Calculated properties

compound	symmetry	system	functional	result	expt.
TiSi2O6	C2	F substituting for O (site 3 of 3), 1 in 24	PBE	lattice constant a 9.589 Å; lattice constant b 5.082 Å; lattice constant c 5.899 Å; mean distance from the doped site to its 2 nearest neighbours 1.998 Å; change in volume per atom 4.170 %	-
wurtzite zinc monoselenide	P6₃mc	Al dopant on a Zn site (Al_Zn), under +2% of biaxial strain in the (0001) plane, 8.33% Al	PBE	lattice constant a 4.131 Å; lattice constant c 6.594 Å; mean distance from the doped site to its 4 nearest neighbours 2.468 Å; change in volume per atom 0.525 %	-
NaLaZr2O6	Imm2	-	r2SCAN	lattice constant a 5.808 Å; lattice constant b 8.095 Å; lattice constant c 5.752 Å	-
HfTeSe	P3m1	-	PBE+D3(BJ)	lattice constant a 3.791 Å; lattice constant c 6.379 Å	-
MgTaReZn	F-43m	-	PBEsol	lattice constant a 6.307 Å	-
NbSiC2	P3m1	Sb substituting for Nb (site 1 of 2), 1 in 8	r2SCAN	lattice constant a 3.224 Å; lattice constant c 11.02 Å; mean distance from the doped site to its 4 nearest neighbours 2.130 Å; change in volume per atom 0.900 %	-
SnCuO2	Pm	-	PBE	lattice constant a 4.598 Å; lattice constant b 3.353 Å; lattice constant c 10.71 Å	-
Nb4As3P	Cm	Se substituting for P, 1 in 6	r2SCAN	lattice constant a 12.19 Å; lattice constant b 3.441 Å; lattice constant c 6.854 Å; mean distance from the doped site to its 6 nearest neighbours 2.617 Å; change in volume per atom 0.438 %	-
orthorhombic NbTiSi₄	F222	-	PBEsol	lattice constant a 4.780 Å; lattice constant b 8.247 Å; lattice constant c 8.578 Å; density 4.971 g/cm³; mean distance to the nearest neighbour 2.534 Å; mean distance from Nb to its 10 nearest neighbours 2.683 Å	-
VNb2N3	P-62m	-	r2SCAN	lattice constant a 4.999 Å; lattice constant c 2.807 Å; density 7.620 g/cm³; mean distance to the nearest neighbour 2.161 Å; mean distance from V to its 6 nearest neighbours 2.142 Å	-
WMoP3As	Cm	Se substituting for As, 25% Se	PBE	lattice constant a 8.694 Å; lattice constant b 3.235 Å; lattice constant c 7.558 Å; mean distance from the doped site to its 6 nearest neighbours 2.593 Å; change in volume per atom 0.481 %	-
ilmenite lithium metaniobate	-	Zn dopant on a Li site (Zn_Li), 1 in 8	PBEsol	lattice constant a 5.193 Å; lattice constant c 14.12 Å; mean distance from the doped site to its 6 nearest neighbours 2.141 Å; change in volume per atom -0.312 %	-
Sn2GeSTe2	P3m1	Sb substituting for Ge, 1 in 4	PBE	lattice constant a 4.305 Å; lattice constant c 11.03 Å; mean distance from the doped site to its 6 nearest neighbours 3.034 Å; change in volume per atom 1.601 %	-
trigonal Ni₃TiAs₄	P-3m1	-	PBEsol	lattice constant a 3.559 Å; lattice constant c 10.61 Å	-
trigonal AlGaIn₂N₄	P3m1	Sn dopant on an Al site (Sn_Al), 1 in 4	PBEsol	lattice constant a 3.365 Å; lattice constant c 11.03 Å; mean distance from the doped site to its 4 nearest neighbours 2.133 Å; change in volume per atom 2.860 %	-
trigonal ZnHgS₂	P3m1	-	r2SCAN	lattice constant a 3.970 Å; lattice constant c 6.637 Å	-
trigonal In₃P₂Sb	P3m1	-	PBEsol	lattice constant a 4.302 Å; lattice constant c 10.60 Å	-
rocksalt rubidium hydride	-	-	PBEsol	lattice constant a 5.926 Å; density 2.760 g/cm³; mean distance to the nearest neighbour 2.963 Å; mean distance from Rb to its 6 nearest neighbours 2.963 Å	a = 6.05 Å (rock salt), density 2.59 g/cm³ (rock salt, X-ray density)
rhombohedral Hf₂BiLiO₆	R3	Na dopant on a Li site (Na_Li), 1 in 4	PBEsol	lattice constant a 5.608 Å; lattice constant c 14.20 Å; mean distance from the doped site to its 6 nearest neighbours 2.466 Å; change in volume per atom 1.039 %	-
YScGaN3	P3m1	Zn substituting for Ga, 1 in 4	LDA	lattice constant a 3.221 Å; lattice constant c 7.592 Å; mean distance from the doped site to its 6 nearest neighbours 2.229 Å; change in volume per atom 0.393 %	-
SnSiO4	P21	F substituting for O (site 1 of 4), 12.5% F	PBEsol	lattice constant a 5.499 Å; lattice constant b 4.225 Å; lattice constant c 8.455 Å; mean distance from the doped site to its 2 nearest neighbours 1.781 Å; change in volume per atom 11.32 %	-
In2Ga3AsSb4	Cm	-	r2SCAN	lattice constant a 14.55 Å; lattice constant b 4.394 Å; lattice constant c 10.74 Å; β of the conventional cell 119.4 °	-
rhombohedral PtNiF₆	R-3	-	PBEsol	lattice constant a 4.909 Å; lattice constant c 13.57 Å	a = 5.005 Å (X-ray diffraction)
Ga2NP	P3m1	-	r2SCAN	lattice constant a 3.526 Å; lattice constant c 11.59 Å	-